First-principles data

Ag2PS3 [P21/c], (010) surface by r2SCAN → surface energy σ 0.2 J/m2
tetragonal NiLaO2 [P4/mmm] by r2SCAN → width of the photon-energy interval showing hyperbolic behaviour 0.00 eV, chroma C* 9, CIE L* 56, CIELAB red–green component 1, b* color value (+ yellow, − blue) -9, fraction of incident solar radiation absorbed by a flat surface 74 %
trigonal Ga2Zn [P-3m1] by r²SCAN+rVV10 → ΔHf 0.1 eV atom⁻¹
rhombohedral MoVTi3C5 [R3m] by anisotropic Eliashberg theory in r²SCAN → anisotropic Eliashberg Tc (r2SCAN) 7.5 K
trigonal WIn2O4 [P-3m1] by r2SCAN → net spin moment 0.0 μ_B/atom
In2P12N21 [C2/m] by r2SCAN → ΔHf -0.5 eV atom⁻¹
monoclinic Tb5O4F7 [Pc], temperature: 300 by Boltzmann equation in PET-OMat, on a structure that the potential relaxed and DFT didn't → mean lattice thermal conductivity κL at 300 K (BTE, machine learning potential) 1.88 W m⁻¹ K⁻¹, MLIP-BTE lattice thermal conductivity κL in the best-conducting direction at 300 K 2.45 W m⁻¹ K⁻¹, smallest eigenvalue of κ_lat (ML potential, phonon BTE, T = 300 K) 1.56 W m⁻¹ K⁻¹, ratio of κL along the most conductive direction to that along the least conductive at 300 K (Boltzmann transport, ML interatomic potential) 1.57, κL,avg (300 K, isotopically pure, BTE, MLIP) 1.88 W m⁻¹ K⁻¹, MLIP-BTE average phonon linewidth normalized by frequency at 300 K 3.70 %
Ba4GeAs4 [P-43n] by HSE06 → volume per atom 34 A^3/atom; vs observed: volume = 33.56 Å³/atom (diffraction)
trigonal InCdMgAsSe2 (01-14) [P3m1] by r2SCAN → surface energy σ 0.5 J/m2
orthorhombic bismuth niobate [Pnna] by HSE06 → BTE-calculated a-axis lattice thermal conductivity κL at T = 300 K at the HSE06 level 3.32 W m⁻¹ K⁻¹, κL along b at 300 K (BTE, HSE06) 2.91 W m⁻¹ K⁻¹, lattice thermal conductivity along the c axis at 300 K (BTE, HSE06) 2.53 W m⁻¹ K⁻¹, phonon MFP at 50% of cumulative κL at 300 K from the HSE06 Boltzmann transport equation 8.5 nm, HSE06-BTE average κ_lat at 300 K with no isotope scattering 2.93 W m⁻¹ K⁻¹, fraction of the scattering of heat-carrying phonons arising from four-phonon (4ph) processes in an HSE06 Boltzmann transport calculation at 300 K 11.8 %
Li15Al2N2 [P3m1] by r2SCAN → width of the photon-energy interval showing hyperbolic behaviour 0.00 eV, chroma C* 8, CIE L* 98, CIELAB red–green component -4, b* color value (+ yellow, − blue) 7, minimum principal-axis plasma energy ħω_p,min 0.15 eV
orthorhombic aluminum arsenate [Cmmm] by an optimally tuned hybrid (PBE-based) → tuned short-range Fock exchange fraction α 26.9 %, second central moment of the Wannier function used in the tuning procedure 0.76 Å²
rhombohedral MgLa2SiO6 [R-3], temperature: 300, grain: 20 by Boltzmann equation in PET-MAD, on a structure that the potential relaxed and DFT didn't → mean lattice thermal conductivity κL at 300 K (BTE, machine learning potential) 5.75 W m⁻¹ K⁻¹, MLIP-BTE lattice thermal conductivity κL in the best-conducting direction at 300 K 6.42 W m⁻¹ K⁻¹, smallest eigenvalue of κ_lat (ML potential, phonon BTE, T = 300 K) 5.41 W m⁻¹ K⁻¹, ratio of κL along the most conductive direction to that along the least conductive at 300 K (Boltzmann transport, ML interatomic potential) 1.19, κL,avg (300 K, isotopically pure, BTE, MLIP) 5.80 W m⁻¹ K⁻¹, MLIP-BTE average phonon linewidth normalized by frequency at 300 K 2.20 %
ferroelectric lithium niobate by r2SCAN → net spin moment 0.0 μ_B/atom
tetragonal PdTl4I6 (103) [P4/mnc] by r²SCAN+rVV10 → surface energy σ 0.2 J/m2
tetragonal BiSnPt2HfSc [P-4m2] by r2SCAN → ΔHf -1.1 eV atom⁻¹